Computed values

| Formula | Space group | System | Functional | Computed band gap [eV] | measured |
|---|---|---|---|---|---|
| antiperovskite Sr3SnO | Pm-3m | - | PBEsol+D3(BJ) | 0.00 | - |
| Cd5S4Se | Cm | under uniaxial strain of +4.5% in the [010] direction | M08-HX | 3.88 | - |
| Ga3InBAs5 | R3m | cell parameters taken from InGa3BP5 | DFT (PBEsol) | 0.00 | - |
| TaSc6O12 | R-3 | - | hybrid DFT (HSE06) | 0.00 | - |
| CdMg3O4 | P3m1 | cell parameters taken from Mg3ZnO4 | Hartree-Fock | 10.68 | - |
| AuSi | Immm | - | r2SCAN+SOC | 0.00 | - |
| AlGa2N3 | P63mc | - | B3PW91 | 4.19 | AlGa2N3 (alloy, P63mc): band gap = 4.09 eV (film, photoluminescence peak) |
| PNbO4 | Cmcm | - | B3LYP | 3.62 | - |
| CuYSe2 | R-3m | - | hybrid DFT (HSE06) | 2.63 | - |
| La2Sc2Sn2N | I4/mmm | on the lattice of La2Sc2Ge2N | MS-PBEl | 0.00 | - |
| EuGe2-type barium silicide | - | 1 GPa | HSE03 | 0.00 | BaSi2 (phase not stated) at ambient pressure: band gap = 1.3 eV (approximate value) |
| polar orthorhombic zirconium oxide | - | +1% equibiaxial strain in (010) | DSH | 6.45 | unstrained ZrO2 (phase not stated): band gap = 5.8 eV |